Task: estimate the r2SCAN meta-GGA result for Ni4GeSi3 (Pm).
Answer: volume per atom 12 Å^3/atom

Q: What does r2SCAN meta-GGA give for Mg₈Al₁₆O₃₁ (R3m)?
A: The volume per atom is 10 Å^3/atom.

Task: estimate the r2SCAN meta-GGA result for Tl₄Ru₆O₁₉ (R3).
Answer: volume per atom 13 Å^3/atom

Q: What does r2SCAN meta-GGA give for Ba₃FeNb₃₂O₅₆ (P1)?
A: The volume per atom is 13 Å^3/atom.

Task: estimate the r2SCAN+rVV10 result for CuMnP₂S₆ (C2).
Answer: volume per atom 20 Å^3/atom

Q: What does r2SCAN+U give for BeTi₁₆V₇O₄₀ (P1)?
A: The volume per atom is 11 Å^3/atom.

Q: What does r2SCAN meta-GGA give for Y3Hf5N9 (Cm)?
A: The volume per atom is 13 Å^3/atom.

Q: What does r2SCAN+D4 give for ZnTa₂S₆ (P-31m)?
A: The volume per atom is 21 Å^3/atom.

Q: What does r2SCAN meta-GGA give for KHf₅Ta₃Sb₄S₂₄ (P312)?
A: The volume per atom is 29 Å^3/atom.

Experiment gives CaNi4B (P6/mmm) a volume of 12.68 Å³/atom (diffraction).
Task: estimate the DFT (PBEsol) result for CaNi4B (P6/mmm).
Answer: volume per atom 12 Å^3/atom

Q: What does r2SCAN meta-GGA give for Os₂ZnGa₂ (I4/mmm)?
A: The volume per atom is 14 Å^3/atom.

As measured, Ag4O2N2S (Pna21) has a volume of 14.97 Å³/atom (diffraction).
Task: estimate the r2SCANh result for Ag4O2N2S (Pc) (no spin).
Answer: volume per atom 15 Å^3/atom

Experimentally, NbBO4 (I41/amd) has a volume of 8.81 Å³/atom (diffraction).
Q: What does HSE06 hybrid DFT give for zircon-type NbBO₄?
A: The volume per atom is 9 Å^3/atom.

Q: What does r2SCAN meta-GGA give for CoIrGa₂ (P4/mmm)?
A: The volume per atom is 13 Å^3/atom.

Task: estimate the r2SCAN meta-GGA result for Ti₃GeN (Cmcm).
Answer: volume per atom 13 Å^3/atom

Q: What does r2SCAN meta-GGA give for La₂Bi₄Sn₆O₂₁ (Fdd2)?
A: The volume per atom is 14 Å^3/atom.

Q: What does r2SCAN+U+rVV10 give for CuTaO₃ (R-3c)?
A: The volume per atom is 11 Å^3/atom.

Task: estimate the r2SCAN meta-GGA result for CsSc₄FeOsTe₂ (Cmmm).
Answer: volume per atom 28 Å^3/atom

Task: estimate the DFT (PBEsol) result for Cs₃BiS₄ (Pnma).
Answer: volume per atom 35 Å^3/atom

In experiments on BaMn3Ti18O38 (R-3), the volume is 10.95 Å³/atom (diffraction).
Q: What does r2SCAN+U give for BaMn₃Ti₁₈O₃₈ (R-3)?
A: The volume per atom is 11 Å^3/atom.

Task: estimate the r2SCAN+rVV10 result for Bi₂MnSe₄ (C2/m).
Answer: volume per atom 26 Å^3/atom

Q: What does HSE06+D3 give for W₄H(N₂)(N₃)₂₃ (P1)?
A: The volume per atom is 16 Å^3/atom.

Q: What does r2SCAN meta-GGA give for Mn4Pd (I4/m)?
A: The volume per atom is 15 Å^3/atom.

Q: What does r2SCAN+rVV10 give for Y₂Se₃ (C2/c)?
A: The volume per atom is 28 Å^3/atom.